crystal & symmetry & case & experimental value & theory & remark & result \\
\hline
Ti2NbRu6Al3 & C2/m & neutral Ti-on-Ru antisite (next to 4 Al, 1 Nb and 3 Ti), 24-atom cell, from the pure elements & - & DFT-PBEsol & - & formation energy E$_f$ 0.75 eV \\
ScCu$_5$ & F$\bar{4}$3m & - & - & DFT-PBEsol & - & density of states within about 0.4 eV of the Fermi energy 0.534 states/eV per atom \\
Pd$_9$AgBi$_2$ & P4/mmm & point defect Au$_{Pd}$ (site 2 of 4), 1 in 18 & - & MACE-MPA-0 (machine-learned potential) & - & energy of substitution 0.24 eV \\
LuInSc$_2$Tl$_4$Se$_8$ & C2/m & - & - & PET-OMat-S (machine-learned potential) & - & G$_H$ 21.55 GPa; aggregate Young's modulus Y (VRH) 55.06 GPa; highest Γ-point phonon frequency of the simulation cell 218.8 cm⁻¹; energy of mixing ΔE$_{mix}$ (reference states: LuScTl$_2$Se$_4$ and InScTl$_2$Se$_4$, both in space group P2/m) 5.228 meV per atom; polycrystalline Poisson's ratio ν (Hill average) 0.278; longitudinal wave velocity of the polycrystalline aggregate 3.189 km/s \\
CsRb2Ag3P2 & R-3m & - & - & TM & - & E$_{form}$ -0.30 eV atom⁻¹ \\
copper(II) tantalate (CuTa$_2$O$_6$) & P$\bar{1}$ & (001) slab, 11.9 Å film & - & HSE12s & not the ground state & CBM depth below vacuum 1.88 eV \\
Cs$_2$TaVCl$_{12}$ & P2/m & - & - & DFT (LDA) & doubtful: it includes the strain energy of another functional's geometry & E$_{form}$ -1.56 eV atom⁻¹ \\
CaH2PbO2Br2 & Cm & Cl substituting for Br (site 2 of 2), 1 in 8 & - & DFT-HSE06 & - & calculated largest spacing between adjacent energy levels near the Fermi level 4.233 eV; calculated energy gap between occupied and unoccupied states 4.233 eV \\
chalcostibite copper antimony disulfide & Pnma & vanadium on the antimony site, 1 in 8 & undoped CuSbS2 (Pnma): band gap 1.4 eV (powder, diffuse reflectance) & DFT-HSE06 & doubtful & calculated largest spacing between adjacent energy levels near the Fermi level 1.139 eV \\
Fe2NiAl3 & P4/mmm & Cd substituting for Al (next to 6 Al and 8 Fe), 1 in 12 & - & v2-sregTM & - & density of states within about 0.4 eV of the Fermi energy 0.720 states/eV per atom; spin polarization ratio near the Fermi energy -40.17 %; total magnetic moment per cell 3.953 μB; maximum local spin moment 0.545 μB \\
Zr$_4$PdAu & P4/mmm & (110) slab, 9.3 Å film & - & DFT-r2SCAN & - & density of states within about 0.2 eV of the Fermi energy 1.105 states/eV per atom \\
ordered Cs$_{0.5}$Rb$_{0.5}$InO & Cm & (010) slab, 7.1 Å film & - & optB86b-vdW & doubtful: the cells may differ in a second way, such as a distortion that only some of them made, so their differences needn't come from the stated change & CBM depth below vacuum 2.39 eV \\
Sr$_2$MgAu$_4$Ge$_3$ & P$\bar{4}$m2 & point defect V$_{Au}^{0}$ (site 3 of 3), 30-atom cell & - & r2SCAN+rVV10 & - & density of states within about 0.4 eV of the Fermi energy 0.401 states/eV per atom \\
titanium aluminum carbide 312 MAX phase & - & point defect Pb$_{Ti}$ (6-fold site), 1 in 24 & - & DFT-HSE06 & doubtful: it includes the strain energy of another functional's geometry & energy of substitution 9.16 eV \\
SrAgAl$_3$Ga$_3$ & P4mm & - & - & rMS-RPBEl & - & density of states within about 0.4 eV of the Fermi energy 0.265 states/eV per atom; energy of mixing ΔE$_{mix}$ (reference states: SrAgAl$_6$ and SrAgGa$_6$, both in space group P4/mmm) -10.95 meV per atom \\
C15 ZrCr2 & Fd-3m & Mo substituting for Zr, 1 in 8 & - & r2SCAN+rVV10 & doubtful: it includes the strain energy of another functional's geometry & energy of substitution 0.28 eV \\
Sc$_6$TeO$_{12}$ & R$\bar{3}$ & (10$\bar{1}$1) slab, 11.8 Å film & - & r2SCAN+D3(BJ)-ATM & - & E$_{vac}$ − E$_{VBM}$ 6.43 eV \\
Ca$_3$RhSn$_3$ & C2/m & (001) slab, 14.2 Å film & - & r2SCAN+rVV10 & doubtful: it includes the strain energy of another functional's geometry & γ$_{surf}$ 0.85 J m-2 \\
Zr4Ru7Ge6 & Im-3m & Sb substituting for Ge, 1 in 12 & - & DFT-r2SCAN & - & lattice parameter a 8.174 Å; average distance from the dopant site to its 5 nearest neighbors 2.658 Å; ΔV$_{atom}$/V$_{atom}$ 1.355 % \\
ordered Mg$_{0.5}$Cd$_{0.5}$Te & R3m & (11$\bar{2}$0) slab, 6.9 Å film & - & DFT-HSE06 & - & mean nearest-neighbour distance 2.762 Å; vertical distance between the film's topmost and bottommost nuclei 5.005 Å; shortest nearest-neighbor distance 2.724 Å \\
La$_2$Fe$_4$AsPN$_2$ & Amm2 & - & - & DFT-PBEsol & doubtful: it relaxed to a cell whose proportions differ from the given one's by over 8% & average volume per atom 13.5 Å³ per atom \\
SrMgAu$_2$Ge$_2$ & P$\bar{3}$m1 & - & - & DFT-HSE06 & - & density of states within about 0.2 eV of the Fermi energy 0.308 states/eV per atom \\
ordered InP$_{0.25}$As$_{0.25}$Sb$_{0.5}$ & P$\bar{4}$m2 & point defect As$_{P}^{0}$, 32-atom cell, from the pure elements & - & DFT-PBEsol & - & formation energy E$_f$ -0.09 eV \\
CoPd$_3$Si$_4$ & Pm & point defect Al$_{Co}$, 1 in 4 & - & DFT-HSE06 & doubtful: it includes the strain energy of another functional's geometry & energy of substitution 1.54 eV \\